Computed values

Task: estimate the PET-OMAD-S (machine-learned potential) result for tetragonal ZrNi<sub>2</sub>Si<sub>2</sub> (space group I4/mmm).
Answer: volume per atom 13.4 Å3/atom
In experiments on ZrNi2Si2 (I4/mmm), the volume is 13.61 Å³/atom (diffraction).

Task: estimate the PBEsol result for wurtzite ZnO (space group P63mc) (at 7.5 GPa).
Answer: volume per atom 11.3 Å3/atom
As measured, ZnO (P63mc) at ambient pressure has a volume of 11.80 Å³/atom (diffraction).

Q: What does MACE-MPA-0 (machine-learned potential) give for Cu2O (space group Pn-3m) (at 5 GPa)?
A: The volume per atom is 12.7 Å3/atom.
Experiment gives Cu2O (Pn-3m) at ambient pressure a volume of 12.96 Å³/atom (diffraction).

Task: estimate the PBE result for tetragonal NbGa<sub>3</sub> (space group I4/mmm) (-0.75% biaxial strain in the (001) plane).
Answer: volume per atom 16.0 Å3/atom
When unstrained NbGa3 (I4/mmm) is measured, the volume is 15.65 Å³/atom (293 K, diffraction).